According to PBE+D3(BJ), a sheet of Mo2S2SeTe (Cm) (1 layer) has an E_f of -0.60 eV/atom.
At the SCAN level, Mo shows a mean density of states in a window of roughly ±0.4 eV centred on EF of 0.567 states/eV per atom, a polarization-averaged intraband plasma energy of 8.789 eV and a mean ρ0 × λ over crystal directions of 6.194 10⁻¹⁶ Ω m². In experiments on it, the plasma energy is 5.78 eV (from infrared Drude fit, optical). In experiments on Mo (Im-3m), the product of resistivity and mean free path is 6.2 10⁻¹⁶ Ω m² (film, 295 K, by Fuchs' model, Fuchs-Sondheimer fit of resistivity against thickness).
At the rev-vdW-DF2 level, triclinic Sr12Si8Sb15Se (P1, No. 1) shows a calculated largest energy gap near the Fermi level of 0.513 eV and a calculated E_gap (HOMO-LUMO) of 0.000 eV.
At the PBEsol level, α-quartz SiO2(0001) (P3221, No. 154) (9.1 Å film) shows a valence band maximum below the vacuum level of 8.36 eV. As measured, SiO2 (amorphous) has an ionisation energy of 9.4 eV.
According to PBEsol, Ge substituting for Sn in SnSi4C5 (P3m1) (1 in 4) has a substitution energy E_sub of -1.81 eV.
According to HSE06@PBE, cubic C(111) (Fd-3m, No. 227) (16.5 Å film, hydrogen-capped) has a calculated bandgap energy of 3.25 eV. In experiments on bulk C (diamond II, Fd-3m), the band gap is 5.47 eV.
At the PBEsol level, the (0001) surface of WMo3 (R-3m) (4.5 Å film) (remark: doubtful) shows a mean density of states in a window of roughly ±0.2 eV centred on EF of 0.674 states/eV per atom.
At the r²SCAN level, the (101) surface of RuCuAl4 (P4/mmm) (13.4 Å film) (remark: doubtful: it includes the strain energy of another functional's geometry) shows a surface energy per unit area of 1.27 J/m^2.
According to PBEsol, MgScGe2 (Amm2) has a mean atomic volume of 18.9 A^3/atom.
At the WC level, delta-WN(11-20) (P-6m2, No. 187) (14.2 Å film) (remark: doubtful: it includes the strain energy of another functional's geometry) shows a surface energy per unit area of 2.01 J/m^2.
According to MACE-MPA-0 (machine-learned potential), trigonal MnFeNi (P3m1, No. 156) has a mean atomic volume of 11.1 A^3/atom.
According to SevenNet-l3i5 (machine-learned potential), rhombohedral Zn4HfZr3O12 (R3, No. 146) has a bulk modulus B0 of 145 GPa.
According to HSE06@PBE, a sheet of CdCl2 (R-3m) (1 layer) has a calculated bandgap energy of 5.31 eV. As measured, bulk CdCl2 (R-3m) has a band gap of 6.4 eV (single crystal, near-normal-incidence reflectance).
At the PBEsol level, S at the P position (next to 1 P) in CuPt-type In0.5Ga0.5P (1 in 14) shows a substitution energy E_sub of 0.10 eV.
At the revPBE+D3(BJ) level, monoclinic Sr2CN2Cl2(010) (C2/m, No. 12) (6.3 Å film) (remark: doubtful: it includes the strain energy of another functional's geometry) shows a surface energy per unit area of 0.61 J/m^2.
At the r²SCAN level, N at the O position (4-fold site) in monoclinic HfO2 (6.25% N) shows a total spin moment per cell of 1 μ_B.
According to LDA, zinc blende GaN(110) (6.4 Å film) has a calculated Eg (direct) of 1.729 eV. Experiment gives bulk GaN (zincblende, F-43m) a band gap of 3.3 eV (0 K, direct).
According to LDA, a neutral Si vacancy (10-fold site) in Ta5Si3 (Fmmm) (32-atom cell) has a mean radial displacement of the defect's first coordination shell (positive outward) of -0.018 Å and a maximum displacement of a host atom from its unrelaxed position of 0.058 Å.
According to PBEsol, the (010) surface of In3AlGaAs5 (Cm) (8.4 Å film) has a surface energy per unit area of 0.60 J/m^2.
According to GFN1-xTB (tight binding), Sb at the Si position (next to 1 Ge and 3 Si) in monoclinic ordered Si0.375Ge0.625 (Cm, No. 8) (8.33% Sb) has a calculated E_gap (HOMO-LUMO) of 0.000 eV.
At the PBE level, body-centered cubic Ta shows a mean density of states in a window of roughly ±0.4 eV centred on EF of 1.319 states/eV per atom.
At the PBEsol level, orthorhombic ordered Zr0.5Ti0.5Si(100) (Pmn21, No. 31) (5.6 Å film) shows a mean density of states in a window of roughly ±0.2 eV centred on EF of 0.551 states/eV per atom.
At the PBE level, a neutral S vacancy defect in hexagonal WSTe (P-6m2, No. 187) (24-atom cell) (remark: doubtful) shows a total spin moment per cell of 0.214 μ_B and a largest local magnetic moment (spin contribution) of 0.078 μ_B.
According to LDA, Cd substituting for Na in NaCrSe2 (R-3m) (1 in 7) (remark: doubtful: the moment doesn't fit the electron count, so bands are partly filled on this k-mesh) has a total spin moment per cell of 21.49 μ_B and a largest local magnetic moment (spin contribution) of 2.791 μ_B.
According to HSE06, metacinnabar (HgS) has a calculated bandgap energy of 0.43 eV. Experiment gives HgS (F-43m) an optical gap of 0.54 eV (film, absorption edge from transmission and reflection).
According to PBE, tetragonal Mn2IrAu(110) (P4/mmm, No. 123) (7.9 Å film) (remark: not the ground state; doubtful: it includes the strain energy of another functional's geometry) has a surface energy per unit area of 1.90 J/m^2.
At the PBE level, orthorhombic MnIrB4(110) (Pmm2, No. 25) (7.3 Å film) (remark: doubtful) shows a mean density of states in a window of roughly ±0.2 eV centred on EF of 0.440 states/eV per atom.
According to PBE, Fe2CoPd (P4/mmm) has a magnetic moment of 1.94 μB per atom.
According to AM05, tetragonal MnFeCo3Ni3 (P-4m2, No. 115) has a mean density of states in a window of roughly ±0.4 eV centred on EF of 1.291 states/eV per atom, a spin polarisation in the vicinity of the Fermi level of 1.59 % and a largest local magnetic moment (spin contribution) of 2.551 μ_B.
According to PBE, cubic Co2FeSi(110) (Fm-3m, No. 225) (6.0 Å film) has an average nearest-neighbor distance of 2.386 Å, a film thickness t from the outermost nuclear positions of 4.078 Å and a minimum atomic pair distance r_min of 2.338 Å.
According to PBE, Pb at the Mg position in tetragonal MgLa6Al (P4/mmm, No. 123) (1 in 4) has a mean density of states in a window of roughly ±0.4 eV centred on EF of 1.202 states/eV per atom.
According to PBE, a neutral Sc antisite on the In site in orthorhombic Sc2InN3 (Immm, No. 71) (under +2.4% of biaxial strain in the (001) plane ({110} on the underlying cubic axes), 30-atom cell, from the pure elements) (remark: doubtful: it includes the strain energy of another functional's geometry) has a defect formation energy of -4.81 eV.